Calculated properties

DFT-r2SCAN predicts that NbSiP in P4/nmm has a volume per atom of 15.2 Å³/atom.
r2SCAN+rVV10 gives the (310) facet of ThRh in Pm-3m a WF of 3.13 eV.
VASP (LDA) predicts that {Lu9Y3}[Sc8](Al12)O48 (dopant: Ce) has an emitted photon energy of 2.564 eV and a vibrational linewidth at 300 K of 226 meV.
DFT-HSE06 predicts that AuThN in R-3m has a theoretical energy gap of 0.27 eV.
DFT-r2SCAN gives the (0001) surface of hcp Al in P63/mmc a surface energy γ of 0.84 J/m2. Measurements on Al (Fm-3m) find a mean surface energy of 0.98 J/m² (crystal-vapor).
DFT-r2SCAN predicts that Mg2Ti2C in P-3m1 has an E_form of -0.45 eV per atom.
DFT-r2SCAN predicts that RbGa(HPO3)2 in P-3m1 has a volume per atom of 14.4 Å³/atom.
DFT-r2SCAN predicts that ErCu2Si2 in I4/mmm has a ρ of 7.61 g/cm^3, an energy relative to the most stable decomposition products of -103 meV/atom and a DOS at E_F of 0.21 per eV per atom.
DFT-r2SCAN gives the (10-10) facet of ThPd2Al3 in P6/mmm a CH4 adsorption energy ΔE_ads in the molecular state from r2SCAN of -0.18 eV and an E_FS(CH4 dissociation, adjacent fragments, r²SCAN) of -0.40 eV.
Our DFT code (LDA) gives the ZrN/1.8 nm HfO2/0.5 nm SiO2 gate stack (cap plane: 1 Y, O-plane vacancies: 3, contact-plane vacancies: 4) a V_T of 0.270 V, a log₁₀ of the gate dielectric leakage of -2.55 A/cm², a channel sheet charge density of 7.91 10¹²/cm², a Φ_m,eff of 4.46 eV and an ideal work of separation of 9.01 J/m2.
band alignment in G0W0 (on r2SCAN's bands) predicts that the (0001) facet of PbIBr in P-3m1 has an ionisation potential of the most stable crystal face from one-shot GW of 7.64 eV and a G0W0 electron affinity of 3.87 eV.
r2SCAN+rVV10 gives rock-salt SrO a ρ of 5.07 g/cm^3, an energy relative to the most stable decomposition products of -847 meV/atom and an E_coh of 5.44 eV per atom. Experimentally, SrO (Fm-3m) has a density of 5.1 g/cm³ (cubic, 298 K) and a cohesive energy of 5.19 eV per atom.
a Pourbaix diagram (r2SCAN, with tabulated energies of ions and oxides) predicts that ScGeSbO6 in P312 (pH: 7) has an energy above the Pourbaix hull at pH = 7 and E = 1.23 V of 0.03 eV per atom, a dissolved plus gaseous atom fraction on an O- and H-free basis (pH = 7, E = 1.23 V) of 33 % and a V(O-containing solid products)/V(parent) at pH 7, E = 1.23 V of 0.7.
DFT-r2SCAN predicts that Zr2SnC MAX phase in P6_3/mmc has a volume per atom of 18.1 Å³/atom.
DFT-r2SCAN gives BaPdH in P21/c an E_form of -0.58 eV per atom.
DFT-r2SCAN gives Mg2BeF6 in P-31m a volume per atom of 9.3 Å³/atom.
DFT-r2SCAN predicts that Si: the Si(001) surface with 3 O added, structure 111b45 has an energy relative to the starting structure of -1.23 eV.
DFT-r2SCAN gives K2Si4O9 in P6_3/m an E_form of -2.86 eV per atom. As measured, K2Si4O9 (β) has a formation enthalpy of -4330.4 kJ/mol, or -2.9921 eV/atom (298 K).
DFT-PBE gives PtIn3 in P4_2/mnm a total magnetic moment per atom of 0.00 μB per atom.
r2SCAN+rVV10 gives PbThI6 in P-31c an E_form of -1.11 eV per atom.
r2SCAN+U predicts that Li2Cr3VO8 in R-3m has a ρ of 4.15 g/cm^3 and an energy relative to the most stable decomposition products of 48 meV/atom.
DFT-r2SCAN predicts that LuFe2SiC in Cmcm (without spin polarization) has a ρ of 8.72 g/cm^3, an E_coh of 5.57 eV per atom and a DOS at E_F of 0.63 per eV per atom.
VASP (PBEsol) gives GaAs doped to 10^17.4 cm⁻³ with magnesium and grown at 600 °C with the anion chemical potential a fraction 0.5 of the way from the anion-poor to the anion-rich limit a log10 of the free hole concentration p in cm⁻³ of 17.37 and a supersaturation of the dopant of -0.389 eV.
DFT-PBE gives Ir2GaB2 in I4/mmm a volume per atom of 11.7 Å³/atom.
r2SCAN+rVV10 gives Cd2Al3 in P-3m1 a total magnetic moment per atom of 0.00 μB per atom.
DFT-r2SCAN predicts that Ag2ZnI4 in Fd-3m has a ρ of 5.75 g/cm^3, an energy relative to the most stable decomposition products of 52 meV/atom and an E_coh of 2.18 eV per atom.
DFT-PBE predicts that BaOs2SiP in I4mm has a volume per atom of 20.3 Å³/atom.
DFT-r2SCAN predicts that Ba2BiInO6 in I4/mmm has a total magnetic moment per atom of 0.00 μB per atom.
r2SCAN+rVV10 gives the (111) surface of brannerite-type ZnV2O6 in C2/m a surface energy γ of 0.89 J/m2.
optB86b-vdW gives TlBiCl6 in C2 a volume per atom of 29.6 Å³/atom.
DFT-HSE06 predicts that LiOH in P4/nmm has a theoretical minimum direct energy gap of 6.13 eV.
DFT-r2SCAN gives the (111) surface of PdBi in Cmcm a WF of 4.30 eV.